Computed values

compound	space group	theory	remark	net magnetic moment μ [μB/atom]	experimental value
Ni6WO9	R-3	r2SCAN+U	-	0.0	-
Heusler ZnNi$_{2}$Ge	-	HSE06	-	0.0	-
Cs$_{2}$Ge$_{2}$SiO$_{7}$	P1	r2SCAN+rVV10	-	0.0	-
HfAl$_{4}$S$_{8}$	P2/m	r2SCAN+D4	-	0.0	-
AgTe	Pmmn	rev-vdW-DF2	-	0.0	-
PdCu$_{16}$Ca$_{7}$O$_{32}$	P2	r2SCAN+U	the magnetic order is undecided	0.0	-
YTe$_{2}$	C2/m	r²SCAN	-	0.0	-
Ta$_{12}$Y$_{4}$O$_{35}$S	Cm	r2SCANh	-	0.0	-
SnCdAg$_{2}$Se$_{4}$	Pc	r2SCAN+rVV10	-	0.0	-
Ca$_{2}$Si$_{5}$N$_{8}$	Pmn2$_{1}$	HSE06	-	0.0	-
Ga23Ge2As23	P3m1	r²SCAN	-	0.0	-
SrCa2(OH)F5	P3m1	r²SCAN	-	0.0	-
Co$_{6}$Fe$_{6}$Si$_{5}$Te$_{3}$	P-6	r²SCAN	the magnetic order is undecided	0.0	-
Ti$_{23}$S$_{25}$	Pm	r²SCAN	the magnetic order is undecided	0.0	-
Bi$_{2}$Gd$_{3}$O$_{8}$	Cm	r²SCAN	the magnetic order is undecided	0.0	-
CoMn$_{2}$Ge	P4/nmm	r²SCAN	the magnetic order is undecided	0.5	CoMn2Ge (F-43m): saturation moment per atom 0.7475 μB (polycrystal, 5 K, SQUID)